Calculated properties

Q: What does r2SCAN meta-GGA give for Al₄ZnCu₁₅ in P4/mmm, #123?
A: The shear modulus is 48 GPa and the Young's modulus of elasticity is 131 GPa.

Task: estimate the r2SCAN meta-GGA result for AgAu5 in Cm.
Answer: density 17.24 g/cm3, E_compound − E_competing phases 15 meV atom⁻¹, cohesive energy per atom 3.33 eV/atom and Fermi-level density of states 0.28 per eV per atom

Task: estimate the r2SCAN+U+rVV10 result for rutile TiO₂ in P4₂/mnm, #136.
Answer: average volume per atom 10 Å³ per atom
In the lab, it shows a volume of 10.40 Å³/atom (diffraction).

Task: estimate the r2SCAN+rVV10 result for Ag₂SiTeS₂ in Imm2, #44.
Answer: magnetic moment 0.0 μB/atom

Q: What does G₀W₀@r2SCAN give for Cd₂HgTe₃ in Cc, #9 (start: r²SCAN)?
A: The smallest direct energy gap from single-shot GW with r²SCAN orbitals and eigenvalues is 1.05 eV and the direct QP gap minus fundamental QP gap (G_0W_0 from r2SCAN) is 0.00 eV.

Task: estimate the r2SCAN+rVV10 result for CaB₂N₂H₁₀ in C2, #5.
Answer: heat of formation -0.5 eV/atom

Q: What does r2SCAN+rVV10 give for HgNa₂F₄ in I4₁/amd, #141?
A: The shear modulus is 21 GPa and the Young's modulus of elasticity is 57 GPa.

Task: estimate the r2SCAN meta-GGA result for LaMgGa4 in P6/mmm.
Answer: γ (most stable face and termination) 0.82 J m⁻² and work function Φ for the most stable facet and termination 3.83 eV

Task: estimate the r2SCAN meta-GGA result for ZrTe in P-6m2.
Answer: heat of formation -1.0 eV/atom

Q: What does RPBE give for the (100) facet of rock salt TiN in Fm3̄m, #225?
A: The ΔE_N (RPBE) is 1.32 eV.

Task: estimate the r2SCAN meta-GGA result for Sc₇Mg₄₈LaLi₈O₆₄ in I4/mmm, #139.
Answer: average volume per atom 10 Å³ per atom

Q: What does RPBE give for the (301) surface of Pt5Au4 in I4/mmm?
A: The OH adsorption energy (RPBE) is 0.98 eV, the OOH adsorption energy (RPBE) is 4.12 eV and the E_ads(OH) − E_ads(OOH) (RPBE) is -3.14 eV.